DFT results

formula & space group & system & method & remark & result & expt. \\
\hline
wurtzite AlN & - & - & PET-OMAD-S (machine-learned potential) & - & bulk elastic modulus 193 GPa & bulk modulus = 210 GPa (wurtzite, derived from measured elastic constants) \\
SnZrBa₂O₆ & P4/mmm & +1.2% equibiaxial strain in (001) & DFT-LDA & - & strain energy 4.482 meV atom⁻¹; average in-plane stress (tensile positive) 4.075 GPa & - \\
spinel Co₂MgO₄ & - & - & MACE-MPA-0 (machine-learned potential) & - & volume 10 Å3/atom & - \\
ordered Al₀.₇₅In₀.₂₅P & P-43m & (001)-plane biaxial strain: +1%, cell clamped out of plane & DFT (PBEsol) & without LO-TO splitting & maximum zone-center phonon frequency (no LO-TO splitting) 412 cm^-1 & - \\
ZnFeTe₂ & R3m & - & DFT-LDA & not the ground state & volume 26 Å3/atom & - \\
WMo3N2 & Imm2 & +1.6% biaxial strain in the (100) plane, other dimensions held & DFT (PBE) & - & mean nearest-neighbour (NN) spacing 2.136 angstrom; d_min(N–first shell) 2.125 angstrom; longest N bond length in the first coordination shell 2.164 angstrom & - \\
Cd3MgZn2O6 & P31m & +0.5% uniaxial strain along [11-20] & DFT (PBEsol) & - & computed energy band gap 0.3 eV & - \\
PdSe₂ & Pa-3 & - & DFT (PBE) & - & DOS within ~0.4 eV of EF 0.567 states/eV per atom & - \\
MoW₂TiS₈ & P3m1 & - & optB88-vdW & - & E_f -1.1 eV per atom & - \\
SnSi₂O₆ & C222 & - & PBEsol+SOC & - & computed energy band gap 3.3 eV & - \\
Sn₃ZrS₆Te₂ & Cm & +2.4% equibiaxial strain in (001) & DFT (PBE) & - & DOS within ~0.4 eV of EF 0.230 states/eV per atom; average in-plane stress (tensile positive) 0.858 GPa & - \\
TlAlSb2 & P-4m2 & on the lattice of InAlSb2 & MACE-MPA-0+D3(BJ) (machine-learned potential) & - & elastic stiffness coefficient c44 22.11 GPa; VRH Poisson's ratio 0.376; aggregate compressional wave velocity VP 3.625 km/s; speed of sound (shear waves, polycrystal) 1.615 km/s; Debye characteristic temperature from elastic data 171.5 K & - \\
umangite (Cu₃Se₂) & - & +1% equibiaxial strain in (001) & r2SCAN meta-GGA & - & a-axis lattice constant 6.394 angstrom; unit-cell parameter c 4.271 angstrom; density 6.629 g/cm^3; mean nearest-neighbour (NN) spacing 2.437 angstrom; d_min(Cu–first shell) 2.414 angstrom; longest Cu bond length in the first coordination shell 2.659 angstrom & unstrained Cu3Se2 (umangite, P-421m): density = 6.604 g/cm³ (X-ray density); unstrained Cu3Se2 (umangite, tetragonal, P-421m): a = 6.402, c = 4.276 Å \\
ordered Mg₀.₇₅Zn₀.₂₅O & Pm-3m & [110] axis strained uniaxially by +0.5% & PBE+D3 & - & volume 10 Å3/atom & - \\
AlGa₂In₂As₅ & R3m & +2% equibiaxial strain in (0001) & DFT (PBEsol) & - & volume 26 Å3/atom & - \\
MoSSe & P-3m1 & -4.5% equibiaxial strain in (0001) & GFN1-xTB (tight binding) & doubtful: it relaxed to a cell whose proportions differ from the given one's by over 8% & computed energy band gap 1.1 eV & MoSSe (P3m1): optical gap = 1.78 eV (film, 1 layer, 0 K, photoluminescence of the neutral exciton) \\
LiNbO3-type TaLiO₃ & - & -1.2% equibiaxial strain in (0001) & DFT (PBEsol) & - & wavenumber of the lowest-lying optical phonon at the Brillouin zone centre (negative if imaginary) 141.6 cm^-1 & - \\
Co₃RuGeSi₃ & R3 & (0001)-plane biaxial strain: +1.5%, cell clamped out of plane & DFT (PBEsol) & - & mean nearest-neighbour (NN) spacing 2.336 angstrom; d_min(Si–first shell) 2.322 angstrom; longest Si bond length in the first coordination shell 2.906 angstrom & - \\
AlCd₂Pd & Pm & - & MACE-MPA-0 (machine-learned potential) & - & volume 19 Å3/atom & - \\
NbSSe & P6₃mc & - & DFT-LDA & - & volume 20 Å3/atom & - \\
kochkarite (Bi₄PbTe₇) & - & (0001)-plane biaxial strain: +1.5%, cell clamped out of plane & PBE+D3(BJ) & doubtful: the gap is so narrow that the bands may be inverted & directionally averaged hole effective mass (harmonic mean) 0.086 mₑ & - \\
alpha-cristobalite GeO₂ & P4₁2₁2 & - & DFT (PBEsol) & - & E_f -1.6 eV per atom & GeO2 (phase not stated): formation enthalpy = -538 kJ/mol, or -1.86 eV/atom (298 K) \\
Mn₂NCl & P3m1 & - & DFT (PBEsol) & - & volume 13 Å3/atom & - \\
GaIn₃N₃As & Amm2 & - & GFN1-xTB (tight binding) & - & bulk elastic modulus 73 GPa & - \\
ZrTiS2Se2 & P3m1 & - & SevenNet-0+D3(BJ) (machine-learned potential) & - & E_f -1.4 eV per atom & - \\
ordered Ga₀.₇₅Al₀.₂₅N & Amm2 & [010] axis strained uniaxially by -1% & DFT (PBEsol) & - & electron effective mass m* 0.20 mₑ & - \\
Cd4HgZnS6 & Cm & - & SevenNet-0 (machine-learned potential) & - & E_f -0.6 eV per atom & - \\
Ge2SbGaTe5 & P3m1 & -0.8% biaxial strain in the (0001) plane & rev-vdW-DF2 & - & volume 28 Å3/atom & - \\
W3Mo & P2/m & +0.75% uniaxial strain along [100] & DFT (PBEsol) & - & longest W bond length in the first coordination shell 2.757 angstrom; ⟨ε⊥⟩ -0.221 % & - \\
SiWO4 & Cmmm & - & DFT (PBEsol) & - & DOS within ~0.2 eV of EF 0.232 states/eV per atom; G_Hill 168.0 GPa; E_VRH 425.9 GPa & - \\
AlTi₃Ge & Pm-3m & - & r2SCAN meta-GGA & - & E_f 0.2 eV per atom & - \\
wurtzite GaP & P63mc & +1.5% uniaxial strain along [1-100], other dimensions held & DFT (PBEsol) & doubtful & ε∞ (isotropic average) 10.46; orientationally averaged refractive index in the long-wavelength limit 3.235 & unstrained GaP (F-43m): refractive index = 3.45 (at 560 nm); unstrained GaP (zincblende, F-43m): electronic permittivity = 9.04 \\